Formula & Space group & Case & Theory & Remark & Result & measured \\
\hline
FeCo & Fd-3m & - & DFT (r2SCAN) & - & E$_{form}$ -0.10 eV/atom & - \\
CdWN2 & P63mc & - & r2SCANh & - & E$_{form}$ -0.17 eV/atom & - \\
TbPO$_{4}$ & I4$_{1}$/amd & - & DFT (r2SCAN) & - & E$_{form}$ -3.31 eV/atom & formation enthalpy = -1969 kJ/mol (powder, 298.15 K, oxide-melt solution calorimetry) \\
double perovskite Ba$_{2}$CaOsO$_{6}$ & - & - & Meep, on r2SCAN & - & wire-grid polarizer extinction ratio at 365 nm 12.8 dB; WGP transmittance at 365 nm 73 % & - \\
orthorhombic CrVO$_{4}$ & Cmcm & temperature: 300 & DFT (r2SCAN) & without scattering by spins & lattice thermal conductivity along the most conductive direction at room temperature (BTE, r2SCAN) 28.63 W m-1 K-1; lattice contribution to the thermal conductivity at room temperature (directional average, single isotope per element, r2SCAN + BTE) 27.76 W m-1 K-1; κ$_{ph}$,a (300 K, r2SCAN BTE) 28.63 W m-1 K-1; phonon thermal conductivity along b at room temperature from r²SCAN Boltzmann transport calculations 26.09 W m-1 K-1; phonon thermal conductivity along the c axis at room temperature from r2SCAN Boltzmann transport calculations 28.15 W m-1 K-1 & - \\
rock-salt CaPo & - & - & hybrid DFT (HSE06) & - & lattice thermal conductivity along the a axis at room temperature from the Boltzmann transport equation with HSE06 7.53 W m-1 K-1; κ$_{L}$ along b at room temperature (BTE, HSE06) 7.53 W m-1 K-1; κ$_{L}$,c (300 K, BTE, HSE06) 7.53 W m-1 K-1; MFP below which phonons contribute 50% of κ$_{lat}$ at room temperature (HSE06, BTE) 55.3 nm; isotopically pure mean κ$_{L}$ at room temperature (HSE06, BTE) 7.55 W m-1 K-1; fractional four-phonon scattering rate Γ$_{4}$/Γ$_{tot}$ of heat-carrying phonons at room temperature from the HSE06 Boltzmann transport equation (BTE) 20.7 % & - \\
MgMnTe$_{2}$ & P-4m2 & - & PBEsol+U, on the structure from r2SCAN, of the electrons alone, at long wavelengths & - & double refraction 0.018; index of refraction 2.473 & - \\
GaSn$_{2}$Bi(01-15) slab & R3m & - & DFT (r2SCAN) & - & surface formation energy 0.58 J/m2 & - \\
ScNb$_{2}$B$_{6}$ & P6/mmm & - & DFT (r2SCAN) & - & r2SCAN resistivity of a square wire of width 8 nm at room temperature, including any spin-orbit correction 20.0 μΩ-cm; electron transport relaxation time τ$_{tr}$ at room temperature (Drude model, r2SCAN, incl. any SOC correction) 16.9 fs; r2SCAN Ziman electron-phonon resistivity at 77 K, SOC-corrected where applicable 0.51 μΩ-cm; Drude plasma frequency from r2SCAN, SOC-corrected where applicable 6.04 eV; temperature coefficient of the phonon-limited resistivity at room temperature (r2SCAN, with any spin-orbit correction) 0.487 % per K; electrical resistivity anisotropy ratio (max/min) 1.18 & - \\
Bi$_{2}$NiO$_{6}$ & P4$_{2}$/mnm & - & DFT (r2SCAN) & - & magnetic moment 0.00 μ_B/atom & - \\
Ca$_{4}$Al$_{2}$Si$_{2}$O$_{11}$ & C2 & - & r2SCAN+rVV10 & - & shear modulus 92 GPa; Young's modulus of elasticity 230 GPa & - \\
AgAlBr$_{4}$ & P-42c & - & DFT (r2SCAN) & - & magnetic moment 0.00 μ_B/atom & - \\
NiO & Fm-3m & (100) surface & r2SCAN+U & - & surface formation energy 1.14 J/m2 & - \\
Na$_{2}$GeO$_{3}$ & Cmc2$_{1}$ & - & AMSET without the carriers' screening of phonons (r2SCAN's bands fitted to HSE06's, with spin-orbit coupling) & - & ratio of POP to total scattering rate for electrons in the pristine crystal at T = 900 K 96 %; best-to-worst-axis S²σ ratio at 900 K from AMSET, at the electron concentration that maximizes the best-axis S²σ 1.1; AMSET-calculated best-axis power factor (PF) at 900 K, maximized over electron concentration 2.0 μW/(cm K²); electron conductivity σ$_{n}$ at 900 K (10¹⁹ electrons/cm³, AMSET) 9 S/cm; AMSET-calculated mobility at 900 K for an electron concentration of 10¹⁹ cm⁻³ 6 cm² V⁻¹ s⁻¹ & - \\
ordered ZnGe$_{0.5}$Si$_{0.5}$N$_{2}$ & P2$_{1}$ & - & DFT (r2SCAN) & - & E$_{form}$ -0.65 eV/atom & - \\
Lu5Se4 & R-3m & - & DFT (r2SCAN) & - & transport spin polarization (negative if minority spins dominate) 3 %; lowest plasma frequency ω$_{p}$ along any direction 2.76 eV; intraband plasma frequency maximised over crystal directions 3.23 eV; ρλ product 23.8 10⁻¹⁶ Ω m²; ρ$_{0λ}$ along the optimal transport axis 21.6 10⁻¹⁶ Ω m²; ρ × λ (worst-case axis) 29.7 10⁻¹⁶ Ω m² & - \\
Li$_{6}$Ir$_{2}$Zn & P-3m1 & - & DFT (r2SCAN) & - & magnetic moment 0.00 μ_B/atom & - \\
ilmenite-type LiAsO$_{3}$ & - & - & r2SCAN with the gap of HSE06, with independent particles & - & optical constant k of the film at 365 nm 0.00; film refractive index at 365 nm 1.87 & - \\
BaHgIn & Imm2 & - & r2SCAN, with independent particles & - & optical constant k of the film at 365 nm 2.94; film refractive index at 365 nm 1.70 & - \\
Li$_{3}$In$_{2}$ & R-3m & - & optB86b-vdW & - & mass per unit volume 4.43 g/cc; formation energy with respect to competing phases -10 meV/atom; DOS at E$_{F}$ 0.22 per eV per atom & - \\
RhHgTl$_{3}$ & C2/m & - & r2SCAN+rVV10 & - & atomic volume 23.7 Å3/atom & - \\
Mo$_{3}$B$_{2}$ & P4/mbm & - & anisotropic Eliashberg theory in r2SCAN & - & anisotropic Migdal–Eliashberg critical temperature T$_{c}$ (r²SCAN, SOC-corrected where applicable) 6.7 K & - \\
LiScO2 & I41/amd & - & DD-r2SCANH & - & DD-r2SCANH minimum direct gap minus fundamental gap 0.02 eV & - \\
CaY$_{2}$O$_{4}$ & Fd-3m & temperature: 600 & hybrid DFT (HSE06) & - & κ$_{L}$,c (600 K, BTE, HSE06) 7.49 W m-1 K-1 & - \\